Relaxed structures from a DFT study of interstitial Fe in SnO2 (P42/mnm)

They can include metastable forms and reference structures, such as a clean host or a free molecule. Learned potentials proposed many of the starting structures, and made any amorphous part.

A periodic cell (FeO96Sn48, charge +4, atomic moments summing to 2 μB), relaxed in r2SCAN:
145
Lattice="-9.5187 -9.5187 0 9.5187 -9.5187 0 0 -9.5187 9.6027" pbc="T T T"
O 1.348 -17.518 0
O -1.411 -15.79 0
Sn -4.735 -14.296 0
Sn -0.023 -14.261 0
Sn 4.765 -14.251 0
O -3.349 -12.766 0
O 1.434 -12.825 0
O 6.209 -12.815 0
O -6.107 -11.038 0
O 3.322 -10.998 0
O -1.535 -10.926 0
Sn -4.436 -9.598 0
Fe -7.139 -9.519 0
Sn -0.014 -9.499 0
Sn 4.773 -9.537 0
Sn 9.196 -9.439 0
O 6.293 -8.11 0
O -3.327 -7.983 0
O 1.437 -8.039 0
O -6.212 -6.224 0
O -1.45 -6.222 0
O 3.325 -6.213 0
Sn -0.006 -4.785 0
O 1.453 -3.295 0
O -1.432 -1.535 0
O -8.323 -10.259 1.329
O -5.956 -8.778 1.328
Sn -2.407 -16.625 1.619
Sn 2.382 -16.509 1.649
O -3.812 -15.173 1.602
O 0.904 -15.173 1.604
O -5.663 -13.383 1.604
O -0.947 -13.383 1.601
O 3.802 -13.385 1.606
Sn -7.141 -12.047 1.649
Sn -2.353 -11.93 1.619
Sn 2.366 -11.897 1.59
Sn 7.126 -11.936 1.615
O 0.91 -10.439 1.584
O 5.723 -10.442 1.599
O -0.965 -8.595 1.599
O 3.848 -8.598 1.585
Sn -2.367 -7.1 1.615
Sn 2.393 -7.14 1.591
O -3.835 -5.664 1.598
O 0.957 -5.652 1.607
O -0.925 -3.854 1.598
O -0.941 -18.112 1.675
O -3.818 -10.442 1.675
O -1.352 -20.509 3.152
O -3.33 -17.571 3.203
O 1.478 -17.566 3.176
O -1.451 -15.752 3.217
O 3.374 -15.778 3.226
O -6.186 -15.745 3.194
Sn -4.737 -14.284 3.222
Sn -0.023 -14.271 3.222
Sn 4.773 -14.25 3.205
O -8.134 -12.778 3.226
O -3.308 -12.804 3.217
O 1.427 -12.811 3.193
O 6.222 -12.8 3.218
O -6.238 -10.99 3.175
O -1.43 -10.984 3.203
O 3.31 -10.985 3.187
Sn 0.002 -9.51 3.176
Sn 4.757 -9.528 3.175
O 1.449 -8.052 3.187
O -3.409 -8.045 3.152
O -1.464 -6.236 3.218
Sn -0.014 -4.787 3.205
Sn 0.013 -18.984 3.258
Sn -4.772 -9.571 3.259
Sn -2.342 -21.399 4.793
Sn 2.373 -21.415 4.831
O -3.807 -19.956 4.772
O 0.956 -19.92 4.8
O 3.802 -18.154 4.801
O -0.953 -18.118 4.831
Sn -2.417 -16.674 4.81
Sn 2.386 -16.659 4.831
Sn 7.101 -16.674 4.793
O -8.575 -15.197 4.805
O -3.824 -15.19 4.816
O 0.944 -15.197 4.797
O 5.695 -15.19 4.787
O -5.704 -13.358 4.798
O -0.936 -13.365 4.816
O 3.815 -13.358 4.805
O 8.583 -13.365 4.787
Sn -2.342 -11.881 4.81
Sn 2.373 -11.897 4.772
O -3.807 -10.437 4.831
O 0.956 -10.402 4.803
O -0.953 -8.6 4.771
O 3.802 -8.636 4.802
Sn 2.386 -7.14 4.772
Sn -4.773 -19.09 6.344
Sn 0.012 -9.466 6.345
Sn -0.023 -23.79 6.381
O 1.426 -22.329 6.409
O -1.43 -20.503 6.4
O 3.31 -20.503 6.416
Sn 0.002 -19.028 6.427
Sn 4.757 -19.046 6.427
O 1.448 -17.571 6.416
O 6.189 -17.571 6.4
O -6.144 -15.777 6.377
O -1.463 -15.755 6.384
O 8.068 -15.752 6.386
O 3.332 -15.745 6.409
Sn -4.745 -14.25 6.398
Sn -0.014 -14.305 6.398
Sn 4.782 -14.284 6.381
O -3.296 -12.801 6.385
O 1.385 -12.779 6.377
O 6.21 -12.804 6.386
O 3.281 -10.99 6.427
O 1.478 -8.047 6.427
O -3.408 -17.565 6.451
O -1.351 -10.991 6.45
O -3.819 -19.962 7.928
O 8.576 -18.113 7.928
O 0.904 -24.691 7.998
O -0.947 -22.902 8.002
O 3.802 -22.904 7.996
Sn -2.353 -21.449 7.984
Sn 2.365 -21.415 8.013
O 0.91 -19.958 8.019
O 5.724 -19.96 8.004
O -0.964 -18.113 8.004
O 3.848 -18.117 8.018
Sn 2.393 -16.659 8.012
Sn -2.367 -16.619 7.988
Sn 7.112 -16.625 7.984
Sn -7.137 -16.509 7.954
O -3.835 -15.183 8.005
O 0.957 -15.171 7.996
O 5.706 -15.173 8.001
O -0.925 -13.373 8.005
O 3.856 -13.383 7.999
Sn 2.378 -12.047 7.954
Sn -2.392 -11.936 7.988
O -5.956 -18.297 8.274
O 1.196 -10.26 8.275

A periodic cell (FeO96Sn48, charge +3, atomic moments summing to 4.8 μB), relaxed in r2SCAN with forces of up to 0.11 eV/Å left:
145
Lattice="-9.5187 -9.5187 0 9.5187 -9.5187 0 0 -9.5187 9.6027" pbc="T T T"
O -1.461 -15.738 0
O -3.298 -12.818 -0.001
O 3.306 -10.985 0.012
Sn 0.001 -9.51 0.007
Sn 4.758 -9.527 0.007
O 1.454 -8.052 0.012
O -1.481 -6.204 0.003
O -3.278 -3.315 0.003
O -6.348 -10.825 0.174
O -7.93 -8.213 0.175
O -0.917 -18.108 1.601
Sn -2.396 -16.652 1.6
Sn 2.45 -16.323 1.6
O -3.825 -15.205 1.6
O 0.861 -15.177 1.6
O -5.62 -13.379 1.601
O -0.934 -13.351 1.6
O 3.799 -13.419 1.6
Sn -7.21 -12.234 1.601
Sn -2.363 -11.905 1.601
Sn 2.367 -11.91 1.6
Sn 7.135 -11.909 1.601
O -8.705 -10.569 1.6
O 0.907 -10.457 1.6
O 5.69 -10.453 1.6
O -3.842 -10.448 1.6
Fe -7.139 -9.519 1.6
O -0.931 -8.585 1.601
O 3.852 -8.58 1.601
O -5.573 -8.469 1.601
Sn -2.375 -7.129 1.6
Sn 2.391 -7.128 1.601
O -3.88 -5.718 1.6
O 0.96 -5.619 1.601
O -0.88 -3.801 1.601
O 1.588 -17.732 3.026
O -6.347 -10.825 3.026
O -1.49 -20.5 3.212
Sn -0.135 -19.023 3.247
O -3.282 -17.6 3.206
O -6.21 -15.71 3.205
O -1.462 -15.738 3.201
Sn -4.72 -14.3 3.217
Sn -0.039 -14.256 3.217
Sn 4.796 -14.249 3.218
O -3.297 -12.818 3.201
O 1.451 -12.847 3.205
O 6.24 -12.833 3.198
O -1.477 -10.957 3.206
O 3.305 -10.985 3.188
Sn -4.624 -9.533 3.247
Sn 0.001 -9.511 3.194
Sn 4.758 -9.527 3.194
O -3.269 -8.056 3.212
O 1.454 -8.053 3.189
O -1.481 -6.204 3.198
Sn -0.037 -4.788 3.218
O 3.312 -15.698 3.27
O -8.071 -12.858 3.27
O -0.92 -22.874 4.814
Sn 2.366 -21.383 4.82
O 0.912 -19.934 4.774
O -0.905 -18.065 4.834
O 3.847 -18.142 4.774
Sn 2.394 -16.693 4.819
Sn -2.397 -16.645 4.808
Sn 7.149 -16.639 4.822
O 0.91 -15.27 4.765
O -3.845 -15.198 4.822
O 5.679 -15.201 4.814
O -0.914 -13.358 4.822
O -5.669 -13.286 4.766
O 3.846 -13.329 4.804
Sn -2.362 -11.912 4.808
Sn 2.376 -11.894 4.787
Sn 7.128 -11.918 4.822
O -3.853 -10.491 4.834
O 5.678 -10.459 4.796
O 0.921 -10.448 4.789
O -0.919 -8.579 4.796
O 3.838 -8.59 4.789
Sn 2.383 -7.143 4.787
O 0.913 -5.709 4.804
Sn 0.024 -23.817 6.404
O 1.466 -22.347 6.407
O -1.454 -20.487 6.398
O 3.281 -20.465 6.397
Sn -4.761 -19.034 6.375
Sn 0.002 -19.041 6.428
Sn 4.758 -19.034 6.428
O -3.306 -17.588 6.406
O 1.478 -17.61 6.397
O 6.213 -17.588 6.398
O -6.225 -15.728 6.397
O -1.454 -15.724 6.39
O 3.294 -15.728 6.407
O 8.065 -15.724 6.413
Sn -4.783 -14.258 6.4
Sn 0.024 -14.299 6.399
Sn 4.736 -14.258 6.404
O -3.305 -12.832 6.391
O 1.466 -12.828 6.397
O 6.213 -12.832 6.413
O -1.453 -10.969 6.406
O 3.281 -10.947 6.406
Sn 0.002 -9.523 6.375
O 1.478 -8.091 6.407
O 0.91 -24.789 8.038
O -0.914 -22.877 7.981
O 3.846 -22.847 8
Sn -2.362 -21.43 7.996
Sn 2.377 -21.413 8.016
O -3.854 -20.01 7.97
O 0.921 -19.966 8.014
O 5.679 -19.977 8.007
O -5.672 -18.141 8.03
O -0.919 -18.098 8.007
O 3.838 -18.108 8.014
O 8.613 -18.066 7.97
Sn -7.125 -16.692 7.984
Sn 2.383 -16.662 8.016
Sn -2.369 -16.639 7.982
Sn 7.122 -16.645 7.996
O -3.84 -15.201 7.99
O 0.913 -15.228 8
O 5.673 -15.198 7.981
O -0.919 -13.356 7.99
O 3.849 -13.287 8.038
Sn -2.39 -11.918 7.982
Sn 2.366 -11.864 7.984
O 0.912 -10.415 8.03
O -6.207 -15.697 9.534
O 1.448 -12.859 9.534
Sn -0.039 -23.775 9.586
O 1.451 -22.365 9.599
O -1.478 -20.475 9.597
O 8.029 -20.5 9.591
Sn -4.624 -19.052 9.556
Sn 9.384 -19.023 9.557
O -3.269 -17.575 9.591
O 6.237 -17.6 9.597
O 3.308 -15.71 9.599
Sn -0.036 -14.307 9.585
Sn 4.798 -14.301 9.586
Sn -4.723 -14.25 9.585

A periodic cell (FeO48Sn24, charge +4, net moment 2 μB), relaxed in HSE06 with forces of up to 0.10 eV/Å left:
73
Lattice="9.5187 0 0 0 9.5187 0 0 0 9.6027" pbc="T T T"
Fe 2.377 0.006 0
Sn 9.201 0.075 0
O 1.373 1.515 0
O 6.275 1.491 0
O 8.106 3.247 0
O 3.316 3.304 0
Sn 4.793 4.769 0
Sn 9.48 4.762 0
O 1.438 6.227 0
O 6.167 6.283 0
O 3.381 8.015 0
O 7.997 8.04 0
Sn 5.071 9.455 0
O 3.565 0.738 1.312
O 1.189 8.792 1.312
Sn 2.386 2.537 1.639
Sn 7.126 2.452 1.631
O 0.929 3.903 1.606
O 5.706 3.889 1.6
O 3.825 5.628 1.606
O 8.567 5.641 1.6
Sn 2.368 6.994 1.639
Sn 7.147 7.079 1.631
O 8.545 0.92 1.659
O 5.727 8.61 1.659
Sn 0.013 0.07 3.229
O 1.468 1.495 3.166
O 6.091 1.485 3.155
O 3.383 3.26 3.215
O 8.055 3.264 3.232
Sn 9.479 4.746 3.224
Sn 4.794 4.785 3.224
O 1.371 6.271 3.215
O 6.218 6.267 3.231
O 3.286 8.035 3.167
O 8.182 8.045 3.155
Sn 4.741 9.461 3.229
O 3.784 0.849 4.801
O 8.54 0.915 4.802
Sn 7.061 2.349 4.802
Sn 2.391 2.382 4.801
O 0.952 3.854 4.801
O 5.7 3.865 4.801
O 3.802 5.677 4.801
O 8.573 5.666 4.802
Sn 2.363 7.148 4.801
Sn 7.212 7.182 4.801
O 5.733 8.615 4.801
O 0.97 8.682 4.801
Sn 0.014 0.07 6.374
O 1.468 1.495 6.436
O 6.091 1.486 6.447
O 3.383 3.259 6.388
O 8.055 3.264 6.371
Sn 9.479 4.745 6.378
Sn 4.794 4.785 6.378
O 1.371 6.271 6.388
O 6.218 6.266 6.371
O 3.286 8.035 6.437
O 8.181 8.046 6.447
Sn 4.742 9.46 6.373
O 8.546 0.921 7.944
O 5.728 8.61 7.944
Sn 2.386 2.537 7.964
Sn 7.126 2.452 7.972
O 0.929 3.902 7.997
O 5.706 3.889 8.003
O 3.825 5.628 7.997
O 8.567 5.641 8.003
Sn 2.368 6.993 7.964
Sn 7.147 7.078 7.972
O 3.565 0.739 8.291
O 1.188 8.793 8.29

A periodic cell (FeO48Sn24, charge +2, net moment 4 μB), relaxed in HSE06:
73
Lattice="9.5187 0 0 0 9.5187 0 0 0 9.6027" pbc="T T T"
O 1.533 1.393 0.091
O 3.233 8.151 0.091
Fe 2.383 0.013 1.588
O 3.989 1.049 1.588
O 8.599 0.96 1.588
Sn 7.136 2.414 1.588
Sn 2.414 2.652 1.588
O 5.656 3.816 1.588
O 0.894 3.919 1.589
O 3.872 5.626 1.588
O 8.628 5.729 1.588
Sn 2.351 6.892 1.588
Sn 7.147 7.131 1.588
O 0.776 8.495 1.588
O 5.685 8.584 1.588
O 1.533 1.393 3.086
O 3.232 8.152 3.086
Sn 9.397 0.03 3.224
O 6.29 1.45 3.204
O 8.035 3.337 3.189
O 3.295 3.364 3.229
Sn 4.813 4.769 3.216
Sn 9.471 4.776 3.216
O 1.47 6.181 3.229
O 6.249 6.207 3.188
O 7.995 8.095 3.204
Sn 4.887 9.515 3.224
O 3.87 0.933 4.757
O 8.622 0.986 4.817
Sn 2.385 2.359 4.79
Sn 7.141 2.423 4.811
O 0.901 3.788 4.769
O 5.658 3.839 4.811
O 8.626 5.706 4.81
O 3.864 5.756 4.769
Sn 7.143 7.122 4.811
Sn 2.38 7.185 4.789
O 0.895 8.612 4.757
O 5.662 8.559 4.817
Sn 4.755 0.028 6.39
O 1.503 1.417 6.389
O 6.23 1.46 6.39
O 3.276 3.32 6.389
O 8.057 3.347 6.39
Sn 0.045 4.752 6.39
Sn 4.72 4.792 6.389
O 1.49 6.224 6.389
O 6.227 6.198 6.389
O 3.262 8.127 6.389
O 8.054 8.085 6.389
Sn 0.01 9.516 6.39
O 3.87 0.933 8.022
O 8.622 0.986 7.963
Sn 2.386 2.359 7.989
Sn 7.141 2.423 7.969
O 0.901 3.788 8.01
O 5.658 3.839 7.969
O 8.626 5.706 7.969
O 3.864 5.756 8.01
Sn 7.143 7.122 7.968
Sn 2.38 7.185 7.989
O 0.895 8.611 8.022
O 5.662 8.559 7.963
O 3.295 3.364 9.55
O 1.47 6.181 9.55
Sn 9.397 0.029 9.555
O 6.289 1.45 9.575
O 8.035 3.337 9.591
Sn 4.813 4.769 9.563
Sn 9.471 4.776 9.563
O 6.249 6.207 9.591
O 7.995 8.095 9.575
Sn 4.887 9.515 9.555

A periodic cell (FeO48Sn24, charge +1, net moment 1 μB), relaxed in HSE06:
73
Lattice="9.5187 0 0 0 9.5187 0 0 0 9.6027" pbc="T T T"
Fe 2.391 0.003 0
Sn 9.285 0.062 0.001
O 6.274 1.489 0
O 1.34 1.605 0.003
O 3.34 3.307 0.001
O 8.109 3.269 0
Sn 4.787 4.769 0
Sn 9.513 4.756 0
O 1.442 6.218 0
O 6.191 6.256 0
O 8.026 8.036 0
O 3.701 0.808 1.456
O 1.081 8.719 1.451
Sn 7.148 2.431 1.625
Sn 2.395 2.489 1.625
O 0.949 3.902 1.617
O 5.72 3.874 1.597
O 3.833 5.623 1.618
O 8.579 5.651 1.599
Sn 2.386 7.037 1.622
Sn 7.152 7.094 1.625
O 5.75 8.611 1.649
O 8.547 0.913 1.652
Sn 0.05 0.015 3.201
O 1.464 1.497 3.18
O 6.143 1.49 3.175
O 3.372 3.272 3.216
O 8.082 3.277 3.225
Sn 4.8 4.764 3.22
Sn 9.5 4.762 3.22
O 6.218 6.248 3.225
O 1.409 6.254 3.214
O 3.318 8.029 3.178
O 8.157 8.035 3.175
Sn 4.73 9.513 3.199
O 3.794 0.883 4.803
O 8.587 0.889 4.804
Sn 7.122 2.339 4.802
Sn 2.385 2.387 4.802
O 5.723 3.846 4.801
O 0.959 3.864 4.8
O 3.823 5.661 4.803
O 8.578 5.679 4.802
Sn 2.396 7.138 4.801
Sn 7.178 7.186 4.801
O 0.988 8.642 4.8
O 5.713 8.636 4.799
Sn 0.052 0.012 6.404
O 1.464 1.496 6.425
O 6.143 1.49 6.428
O 3.372 3.271 6.388
O 8.082 3.277 6.378
Sn 4.8 4.763 6.383
Sn 9.501 4.761 6.383
O 6.219 6.248 6.377
O 1.409 6.253 6.387
O 3.318 8.028 6.423
O 8.157 8.035 6.428
Sn 4.731 9.51 6.402
O 8.55 0.915 7.954
Sn 7.148 2.431 7.978
Sn 2.395 2.488 7.981
O 0.949 3.902 7.985
O 5.721 3.874 8.004
O 3.833 5.623 7.986
O 8.58 5.651 8.005
Sn 2.386 7.036 7.978
Sn 7.152 7.094 7.978
O 5.753 8.612 7.95
O 1.081 8.717 8.147
O 3.701 0.806 8.152
O 3.441 7.921 9.6
Sn 5.015 9.463 9.601

A periodic cell (FeO48Sn24, charge +1, net moment 3 μB), relaxed in HSE06 with forces of up to 0.11 eV/Å left:
73
Lattice="9.5187 0 0 0 9.5187 0 0 0 9.6027" pbc="T T T"
Fe 2.391 0.003 0
Sn 9.263 0.041 0
O 6.3 1.492 0
O 3.336 3.313 0.001
O 8.105 3.282 0
Sn 4.79 4.77 0
Sn 9.51 4.755 0
O 1.445 6.212 0
O 6.195 6.243 0
O 3.433 7.916 0.001
O 8 8.033 0
Sn 5.037 9.484 0
O 3.776 0.86 1.503
O 1.005 8.665 1.498
O 8.553 0.921 1.649
Sn 7.154 2.434 1.629
Sn 2.41 2.506 1.638
O 0.952 3.905 1.617
O 5.713 3.866 1.6
O 3.83 5.619 1.62
O 8.588 5.66 1.601
Sn 2.372 7.018 1.638
Sn 7.147 7.09 1.629
O 5.748 8.604 1.647
Sn 0.046 0.003 3.202
Sn 4.736 0.004 3.202
O 1.47 1.488 3.169
O 6.166 1.486 3.182
O 3.361 3.289 3.232
O 8.082 3.287 3.225
Sn 4.8 4.762 3.224
Sn 9.501 4.763 3.223
O 1.42 6.235 3.232
O 6.218 6.239 3.225
O 3.311 8.037 3.17
O 8.134 8.04 3.182
O 3.795 0.89 4.803
O 8.601 0.898 4.802
Sn 7.13 2.339 4.802
Sn 2.373 2.375 4.801
O 0.942 3.846 4.8
O 5.725 3.843 4.801
O 3.84 5.679 4.803
O 8.575 5.682 4.802
Sn 2.409 7.15 4.801
Sn 7.17 7.186 4.801
O 0.987 8.635 4.8
O 5.699 8.627 4.801
Sn 0.046 0.003 6.401
Sn 4.736 0.004 6.401
O 1.471 1.488 6.433
O 6.166 1.485 6.421
O 3.362 3.29 6.371
O 8.082 3.287 6.378
Sn 4.8 4.762 6.38
Sn 9.5 4.763 6.379
O 1.42 6.236 6.371
O 6.218 6.239 6.378
O 3.311 8.037 6.434
O 8.134 8.04 6.421
O 8.553 0.922 7.956
Sn 7.153 2.435 7.974
Sn 2.41 2.507 7.965
O 0.952 3.906 7.983
O 5.713 3.866 8.002
O 3.83 5.62 7.986
O 8.587 5.659 8.003
Sn 2.372 7.019 7.965
Sn 7.147 7.091 7.974
O 5.747 8.604 7.954
O 3.776 0.86 8.105
O 1.005 8.665 8.1
O 1.349 1.609 9.602

A periodic cell (FeO48Sn24, charge +4, net moment 4 μB), relaxed in HSE06:
73
Lattice="9.5187 0 0 0 9.5187 0 0 0 9.6027" pbc="T T T"
Fe 2.377 0.006 0
Sn 9.163 0.039 0
O 1.405 1.482 0
O 6.304 1.511 0
O 3.313 3.297 0
O 8.106 3.265 0
Sn 4.784 4.772 0
Sn 9.489 4.758 0
O 1.441 6.234 0
O 6.167 6.266 0
O 3.349 8.049 0
O 7.968 8.02 0
Sn 5.11 9.492 0
O 3.645 0.776 1.375
O 1.108 8.754 1.376
O 8.554 0.932 1.648
Sn 7.137 2.465 1.636
O 0.939 3.895 1.605
O 5.695 3.888 1.601
O 3.815 5.636 1.604
O 8.578 5.643 1.601
Sn 7.136 7.066 1.636
O 5.718 8.598 1.648
Sn 2.417 2.548 1.661
Sn 2.336 6.983 1.661
Sn 0.025 0.051 3.216
O 1.48 1.493 3.156
O 6.109 1.483 3.154
O 3.385 3.276 3.235
O 8.059 3.266 3.236
Sn 9.476 4.741 3.229
Sn 4.797 4.79 3.229
O 1.368 6.255 3.235
O 6.214 6.266 3.235
O 3.274 8.037 3.157
O 8.163 8.047 3.154
Sn 4.729 9.48 3.216
O 3.779 0.856 4.801
O 8.563 0.91 4.802
Sn 7.069 2.334 4.801
Sn 2.38 2.374 4.801
O 0.944 3.843 4.802
O 5.708 3.862 4.801
O 3.81 5.688 4.801
O 8.565 5.668 4.802
Sn 2.374 7.157 4.801
Sn 7.204 7.197 4.801
O 5.71 8.621 4.801
O 0.975 8.675 4.801
Sn 0.025 0.051 6.386
O 1.48 1.493 6.446
O 6.11 1.484 6.449
O 3.386 3.276 6.368
O 8.059 3.265 6.368
Sn 9.476 4.74 6.374
Sn 4.797 4.79 6.373
O 1.369 6.254 6.368
O 6.214 6.265 6.367
O 3.274 8.037 6.447
O 8.164 8.047 6.449
Sn 4.729 9.48 6.387
Sn 2.418 2.548 7.942
Sn 2.337 6.982 7.942
O 8.555 0.932 7.955
Sn 7.138 2.465 7.967
O 0.94 3.894 7.999
O 5.695 3.887 8.002
O 3.815 5.636 7.998
O 8.578 5.643 8.002
Sn 7.136 7.065 7.967
O 5.719 8.598 7.955
O 3.646 0.777 8.227
O 1.109 8.754 8.228

A periodic cell (FeO48Sn24, charge +3, net moment 1 μB), relaxed in HSE06:
73
Lattice="9.5187 0 0 0 9.5187 0 0 0 9.6027" pbc="T T T"
Fe 2.377 0.006 0
Sn 9.23 0.069 -0.001
O 6.271 1.491 0
O 1.362 1.551 0
O 3.318 3.305 0.001
O 8.104 3.256 0
Sn 4.781 4.77 0.001
Sn 9.492 4.76 0
O 1.436 6.226 -0.001
O 6.169 6.275 0
O 3.392 7.98 0
O 8.002 8.04 0
Sn 5.043 9.462 0.001
O 3.619 0.755 1.374
O 1.136 8.776 1.373
Sn 7.129 2.444 1.628
Sn 2.382 2.51 1.631
O 0.932 3.903 1.612
O 5.706 3.886 1.598
O 3.821 5.628 1.612
O 8.566 5.644 1.598
Sn 2.371 7.021 1.63
Sn 7.143 7.087 1.628
O 8.541 0.916 1.654
O 5.732 8.614 1.655
Sn 0.03 0.043 3.212
O 1.461 1.498 3.174
O 6.106 1.49 3.162
O 3.371 3.261 3.211
O 8.06 3.268 3.229
Sn 4.79 4.775 3.222
Sn 9.483 4.756 3.222
O 1.382 6.27 3.211
O 6.213 6.262 3.229
O 3.294 8.033 3.174
O 8.168 8.04 3.162
Sn 4.723 9.489 3.211
O 3.78 0.865 4.801
O 8.561 0.901 4.802
Sn 7.082 2.339 4.801
Sn 2.382 2.387 4.802
O 0.95 3.864 4.802
O 5.703 3.857 4.801
O 3.804 5.666 4.801
O 8.57 5.674 4.801
Sn 2.372 7.143 4.801
Sn 7.191 7.192 4.801
O 5.712 8.63 4.801
O 0.974 8.665 4.802
Sn 0.031 0.042 6.392
O 1.46 1.498 6.429
O 6.105 1.491 6.441
O 3.372 3.261 6.392
O 8.06 3.269 6.374
Sn 4.79 4.775 6.38
Sn 9.483 4.756 6.381
O 1.383 6.27 6.392
O 6.213 6.262 6.374
O 3.294 8.033 6.429
O 8.168 8.04 6.441
Sn 4.724 9.488 6.391
O 8.541 0.917 7.948
O 5.732 8.614 7.949
Sn 7.13 2.444 7.975
Sn 2.383 2.51 7.973
O 0.933 3.903 7.991
O 5.707 3.886 8.005
O 3.822 5.628 7.991
O 8.566 5.645 8.004
Sn 2.372 7.021 7.972
Sn 7.144 7.087 7.975
O 3.618 0.755 8.23
O 1.135 8.775 8.229

A periodic cell (FeO48Sn24, charge +3, net moment 5 μB), relaxed in HSE06:
73
Lattice="9.5187 0 0 0 9.5187 0 0 0 9.6027" pbc="T T T"
Fe 2.377 0.006 0
Sn 9.185 0.069 0
O 6.3 1.49 0
O 1.34 1.583 0
O 3.315 3.306 0
O 8.097 3.274 0
Sn 4.78 4.771 0
Sn 9.493 4.759 0
O 1.439 6.225 0
O 6.176 6.257 0
O 3.414 7.948 0
O 7.973 8.04 0
Sn 5.088 9.461 0
O 3.69 0.794 1.418
O 1.064 8.737 1.419
Sn 2.391 2.529 1.642
Sn 7.135 2.455 1.634
O 0.934 3.911 1.615
O 5.695 3.876 1.599
O 3.82 5.62 1.615
O 8.578 5.655 1.598
Sn 2.363 7.002 1.641
Sn 7.138 7.076 1.634
O 8.537 0.928 1.659
O 5.735 8.603 1.659
Sn 0.032 0.025 3.208
O 1.469 1.489 3.162
O 6.123 1.489 3.166
O 3.364 3.274 3.225
O 8.061 3.28 3.232
Sn 4.79 4.772 3.227
Sn 9.483 4.759 3.227
O 1.391 6.256 3.225
O 6.212 6.251 3.232
O 3.286 8.041 3.162
O 8.15 8.041 3.166
Sn 4.722 9.505 3.208
O 3.778 0.875 4.801
O 8.578 0.903 4.801
Sn 7.092 2.334 4.801
Sn 2.369 2.378 4.801
O 5.704 3.847 4.801
O 0.94 3.852 4.802
O 3.815 5.678 4.801
O 8.569 5.684 4.801
Sn 2.385 7.152 4.801
Sn 7.18 7.197 4.801
O 5.695 8.628 4.801
O 0.976 8.655 4.801
Sn 0.032 0.025 6.395
O 1.468 1.49 6.441
O 6.123 1.489 6.437
O 3.364 3.274 6.378
O 8.061 3.28 6.371
Sn 4.79 4.771 6.375
Sn 9.483 4.759 6.375
O 1.391 6.256 6.378
O 6.212 6.25 6.371
O 3.286 8.041 6.441
O 8.149 8.042 6.437
Sn 4.722 9.505 6.395
O 8.538 0.928 7.944
O 5.735 8.602 7.944
Sn 2.391 2.529 7.961
Sn 7.135 2.455 7.969
O 0.934 3.911 7.988
O 5.695 3.876 8.004
O 3.82 5.62 7.987
O 8.578 5.654 8.004
Sn 2.364 7.002 7.961
Sn 7.138 7.076 7.969
O 3.69 0.794 8.184
O 1.065 8.737 8.185

A periodic cell (FeO48Sn24, charge +3, net moment 3 μB), relaxed in HSE06:
73
Lattice="9.5187 0 0 0 9.5187 0 0 0 9.6027" pbc="T T T"
O 1.596 1.306 0.174
O 3.172 8.235 0.171
Fe 2.383 0.013 1.588
O 3.903 1.016 1.589
O 8.601 0.954 1.588
Sn 7.134 2.418 1.588
Sn 2.433 2.693 1.589
O 5.641 3.81 1.588
O 0.893 3.921 1.589
O 3.872 5.624 1.588
O 8.643 5.735 1.588
Sn 2.332 6.852 1.587
Sn 7.15 7.127 1.588
O 0.862 8.529 1.588
O 5.683 8.591 1.589
O 1.594 1.309 3.005
O 3.169 8.239 3.002
Sn 9.385 0.037 3.23
O 6.274 1.455 3.197
O 8.025 3.335 3.188
O 3.3 3.365 3.239
Sn 4.824 4.775 3.219
Sn 9.46 4.769 3.22
O 1.466 6.181 3.238
O 6.258 6.21 3.187
O 8.011 8.089 3.197
Sn 4.899 9.508 3.23
O 3.872 0.922 4.755
O 8.63 1.004 4.812
Sn 2.409 2.357 4.795
Sn 7.128 2.428 4.814
O 0.901 3.755 4.755
O 5.649 3.848 4.816
O 8.635 5.697 4.817
O 3.864 5.79 4.754
Sn 7.156 7.117 4.813
Sn 2.356 7.188 4.795
O 5.654 8.54 4.811
O 0.893 8.622 4.755
Sn 0.006 0.01 6.39
Sn 4.759 0.015 6.389
O 1.518 1.415 6.39
O 6.229 1.449 6.39
O 3.279 3.335 6.39
O 8.052 3.342 6.39
Sn 0.052 4.725 6.39
Sn 4.713 4.819 6.389
O 1.487 6.209 6.389
O 6.233 6.202 6.389
O 3.247 8.13 6.389
O 8.055 8.095 6.39
O 3.872 0.922 8.024
O 8.63 1.004 7.967
Sn 2.41 2.356 7.984
Sn 7.128 2.428 7.966
O 0.901 3.755 8.026
O 5.649 3.847 7.963
O 8.635 5.696 7.963
O 3.865 5.789 8.024
Sn 7.156 7.116 7.966
Sn 2.357 7.188 7.984
O 5.654 8.54 7.967
O 0.893 8.622 8.025
Sn 9.385 0.036 9.549
O 3.3 3.364 9.541
O 1.466 6.18 9.54
Sn 4.899 9.507 9.549
O 6.273 1.455 9.582
O 8.025 3.335 9.592
Sn 4.824 4.775 9.56
Sn 9.46 4.769 9.56
O 6.258 6.209 9.592
O 8.01 8.089 9.582
